compound & space group & case & theory & remark & result & experimental value \\
\hline
sodium magnesium arsenide (NaMgAs) & No. 129 & (001) in-plane biaxial strain of -1.5% & WC & - & computed E_g^dir 1.012 eV & - \\
WHfSe2Te2 & - & free-standing 2D crystal & r2SCAN+rVV10 & - & average DOS within approximately ±0.2 eV of the Fermi level 0.566 states/eV per atom & - \\
intermetallic TiIrCo2 & No. 123 & - & MS2 & - & atomic volume 12.2 A^3/atom & - \\
Ga3P2As & No. 119 & using the In3P2As cell parameters & MACE-MPA-0 (machine-learned potential) & - & bulk modulus K 18 GPa & - \\
rock-salt CaTe & Fm-3m & - & PBE0 & - & computed E_g^dir 4.506 eV & - \\
NaCl-type tin(II) sulfide & - & - & DFT-PBEsol & - & atomic volume 23.6 A^3/atom & volume = 24.39 Å³/atom (diffraction) \\
L12 Pd3Lu & - & - & SevenNet-0 (machine-learned potential) & - & lowest zone-center optical phonon frequency (negative if imaginary) 84.98 1/cm & - \\
sodium disilicate & No. 123 & (100) in-plane biaxial strain of -0.5% & DFT-PBEsol & - & strain energy E_s -0.075 meV/atom; mean biaxial stress (tension positive) 0.117 GPa & - \\
HgCdSeTe & No. 156 & - & DFT-PBE & - & ΔH_f -0.35 eV per atom & - \\
lithium copper cobalt oxide (LiCuCo2O4) & No. 12 & - & DFT-PBEsol & - & density 5.401 g/cm^3; mean nearest-neighbour distance 1.829 angstrom; cell parameter a 11.24 angstrom; b lattice parameter 2.841 angstrom; unit-cell parameter c 4.944 angstrom; conventional unit-cell parameter β 100.6 degrees & - \\
HfZrS4 & - & sheet, +3% uniaxial strain in its plane, at right angles to a shortest lattice vector, other dimensions held & DFT-PBE & doubtful & conduction-band effective mass 0.47 mₑ & - \\
HZO & No. 7 & uniaxial [001] strain of +1% & PET-MAD-S 1.6 (machine-learned potential) & - & atomic volume 11.3 A^3/atom & - \\
Ga2ScBN4 & No. 156 & using the ScAl2BN4 cell parameters & GW (G₀W₀@PBE) & - & computed E_g 3.52 eV & - \\
Sc2GaAlN4 & Cm & - & PET-OMat-S (machine-learned potential) & without LO-TO splitting & highest-frequency Γ mode without LO–TO splitting 674 1/cm & - \\
tin zinc oxide (SnZnO2) & No. 6 & under an applied pressure of 1 GPa & rev-vdW-DF2 & - & d_max from O to its first coordination shell 2.137 angstrom; volume strain ε_V -5.806 % & - \\
gallium aluminum oxide (GaAlO3) & No. 160 & uniaxial [1-100] strain of -3% & PBE+D3(BJ) & - & strain energy E_s 5.533 meV/atom; uniaxial stress (tension positive) -5.839 GPa & - \\
InGa2N2As & Cm & - & r2SCAN+D3(BJ) & - & average DOS within approximately ±0.2 eV of the Fermi level 0.032 states/eV per atom & - \\
intermetallic RuFeAl2 & No. 123 & under an applied pressure of 6 GPa & DFT-PBE & - & average DOS within approximately ±0.2 eV of the Fermi level 0.901 states/eV per atom; mean carrier speed at the Fermi energy 3.606 10⁵ m/s; spin polarization near the Fermi level -45.52 %; maximum site-projected spin moment 0.786 μB & - \\
intermetallic FeCoNi & No. 156 & [0001]–[1-100] shear strain: +3.6% & DFT (r2SCAN) & - & average DOS within approximately ±0.2 eV of the Fermi level 0.889 states/eV per atom; mean carrier speed at the Fermi energy 3.283 10⁵ m/s; spin polarization near the Fermi level -69.28 %; maximum site-projected spin moment 2.894 μB & - \\
Ga2CS & P3m1 & +3.6% biaxial strain in the (10-10) plane & DFT (LDA) & - & strain energy E_s 23.29 meV/atom; mean biaxial stress (tension positive) 6.139 GPa & - \\
SnGeSi6 & No. 111 & under an applied pressure of 1 GPa & PBE0@PBE & - & computed E_g^dir 1.237 eV & - \\
intermetallic MnFeCo3Ni3 & No. 166 & - & DFT-PBEsol & - & cell parameter a 4.922 angstrom; unit-cell parameter c 12.13 angstrom; density 9.079 g/cm^3; mean nearest-neighbour distance 2.461 angstrom; d_min(Fe–first shell) 2.461 angstrom; d_max from Fe to its first coordination shell 2.471 angstrom & - \\
In3GaSe3S & - & sheet, +1.5% biaxial strain in its plane & DFT (r2SCAN) & - & computed E_g 1.60 eV & - \\
Cd5S2Se2Te & No. 119 & uniaxial [001] strain of -4.5%, laterally clamped & DFT-PBEsol & - & hole effective mass (harmonic mean over directions) 0.196 mₑ; strain energy E_s 11.24 meV/atom; uniaxial stress (tension positive) -2.921 GPa & - \\